First-principles data

Formula & Space group & Case & measured & Functional & Remark & Result \\
\hline
AlIn$_2$Zr & No. 139 & neutral interstitial Al (Al$_{\mathrm{i}}$), relative to the pure elements, supercell of 36 atoms & - & HSE & doubtful: it includes the strain energy of another functional's geometry & E$_{form}$ 1.87 eV \\
Ag2GeSSe2 & Cmc21 & (100) surface, 18.2 Å film & - & GGA-PBEsol & - & γ$_{surf}$ 0.13 J/m^2 \\
(100) Ta$_3$Zr$_2$Ge$_4$ surface & No. 14 & film thickness 13.0 Å & - & HSE & - & theoretical bandgap 0.00 eV \\
(110) Pd$_2$Sc$_3$Mg surface & No. 123 & film thickness 9.5 Å & - & r2SCAN+D3(BJ)-ATM & - & E$_{vac}$ − E$_F$ 3.64 eV \\
(001) Ir$_4$Mn surface & No. 87 & film thickness 7.6 Å & - & r²SCAN & not the ground state & D(E) averaged from about 0.2 eV below to about 0.2 eV above E$_F$ 1.035 states/eV per atom; spin polarization near the Fermi level 14.97 %; largest local spin magnetic moment μ$_{spin}$ 4.278 Bohr magnetons \\
CuSr$_2$O$_3$ & No. 71 & Ag at the Sr position (Ag$_{\mathrm{Sr}}$), 1 of 10 replaced & - & r2SCAN+SOC & doubtful: it includes the strain energy of another functional's geometry & substitution energy 5.65 eV \\
CuAu$_2$Pd$_5$ & No. 55 & neutral Pd-site vacancy (V$_{\mathrm{Pd}}$) (site 1 of 3), relative to the pure elements, supercell of 32 atoms & - & optPBE-vdW & doubtful: it includes the strain energy of another functional's geometry & E$_{form}$ 0.93 eV \\
GeC & No. 36 & - & - & r²SCAN & - & V/N 11.9 Å3/atom \\
pyrite-type RuO$_2$ & - & - & - & PBEsol+SOC & - & D(E) averaged from about 0.4 eV below to about 0.4 eV above E$_F$ 0.534 states/eV per atom \\
Ru$_4$VSc$_3$ & No. 123 & La at the Sc position (La$_{\mathrm{Sc}}$) (14-fold site), 1 of 12 replaced & - & mBEEF & - & D(E) averaged from about 0.4 eV below to about 0.4 eV above E$_F$ 0.490 states/eV per atom \\
Hf$_4$S$_7$Se & - & freestanding sheet & - & GGA-PBEsol & - & electron affinity (EA) 5.20 eV \\
MgBa$_3$Ge$_2$ & No. 72 & - & - & HSE & - & theoretical bandgap 0.47 eV \\
Nb$_2$FeTeS$_5$ & No. 8 & - & - & rVV10 & - & net magnetization 0.23 μB per atom \\
(110) MoWNbTa surface & No. 99 & film thickness 9.0 Å & - & r2SCAN+SOC & - & D(E) averaged from about 0.2 eV below to about 0.2 eV above E$_F$ 0.836 states/eV per atom \\
Al$_8$PAs$_5$Sb$_2$ & No. 8 & neutral Al-site vacancy (V$_{\mathrm{Al}}$) (site 5 of 8), 32-atom supercell & - & BEEF-vdW & doubtful & net spin magnetic moment per cell 0.415 Bohr magnetons; largest local spin magnetic moment μ$_{spin}$ 0.047 Bohr magnetons \\
hexagonal GaTe & - & - & - & SG4 & - & D(E) averaged from about 0.4 eV below to about 0.4 eV above E$_F$ 0.038 states/eV per atom \\
PbGa$_{11}$Pd$_2$Ru$_{10}$ & No. 1 & - & - & GGA-PBEsol & - & D(E) averaged from about 0.4 eV below to about 0.4 eV above E$_F$ 0.565 states/eV per atom \\
NiRhFeMo & No. 119 & neutral Fe on the Ni site (Fe$_{\mathrm{Ni}}$), relative to the pure elements, supercell of 36 atoms & - & GGA-PBEsol & - & E$_{form}$ 0.29 eV \\
CuAu & No. 221 & - & - & r²SCAN & - & D(E) averaged from about 0.4 eV below to about 0.4 eV above E$_F$ 0.265 states/eV per atom \\
beta-MoB2 & R-3m & - & - & r²SCAN & - & D(E) averaged from about 0.4 eV below to about 0.4 eV above E$_F$ 0.283 states/eV per atom \\
AlCu$_3$Ca$_4$ & No. 25 & Ag at the Cu position (Ag$_{\mathrm{Cu}}$) (site 1 of 3), 1 of 12 replaced & - & r²SCAN & - & lattice parameter a 4.201 Å; unit-cell parameter b 4.370 Å; lattice parameter c 10.92 Å; mean distance between the dopant and its 2 nearest neighbours 2.636 Å; relative change in volume per atom 0.862 % \\
LiSO$_3$F & No. 12 & freestanding sheet, 1 monolayer & - & r2SCAN+rVV10 & - & theoretical bandgap 7.06 eV \\
CuHf$_4$P & No. 124 & Pd at the Cu position (Pd$_{\mathrm{Cu}}$), 1 of 4 replaced & - & HSE12s & - & D(E) averaged from about 0.4 eV below to about 0.4 eV above E$_F$ 0.654 states/eV per atom \\
Ge$_4$SSe$_3$ & No. 6 & Ga at the Ge position (Ga$_{\mathrm{Ge}}$) (site 3 of 4), with 6.25% gallium & - & rev-vdW-DF2 & - & net spin magnetic moment per cell 0.999 Bohr magnetons; largest local spin magnetic moment μ$_{spin}$ 0.192 Bohr magnetons \\
(010) GaCaLiN$_2$ surface & No. 14 & film thickness 3.4 Å & - & HSE & - & γ$_{surf}$ 1.28 J/m^2 \\
(001) AlTa$_3$ surface & No. 63 & film thickness 7.0 Å & - & optB88-vdW & - & D(E) averaged from about 0.2 eV below to about 0.2 eV above E$_F$ 1.006 states/eV per atom \\
PtZrS$_2$Se$_2$ & No. 164 & - & - & r2SCAN+D3(BJ) & - & lattice parameter a 3.684 Å; lattice parameter c 11.40 Å \\
(110) RhLiNa$_2$H$_6$ surface & No. 225 & film thickness 5.1 Å & - & r²SCAN & - & γ$_{surf}$ 0.58 J/m^2 \\
(100) AlAgMg$_2$S$_4$ surface & No. 121 & film thickness 14.2 Å & - & HSE & - & γ$_{surf}$ 0.86 J/m^2 \\
Heusler GaMnCo$_2$ & - & - & saturation moment per atom = 1 μB (L21 full Heusler, single crystal, SQUID magnetometry) & HSE & - & net magnetization 1.54 μB per atom \\
Ir & No. 12 & - & - & GGA-PBEsol & - & D(E) averaged from about 0.4 eV below to about 0.4 eV above E$_F$ 1.027 states/eV per atom \\
Ag$_7$Te$_3$Se & No. 8 & neutral Ag-site vacancy (V$_{\mathrm{Ag}}$) (site 5 of 5), 33-atom supercell & - & r²SCAN & - & D(E) averaged from about 0.4 eV below to about 0.4 eV above E$_F$ 0.430 states/eV per atom \\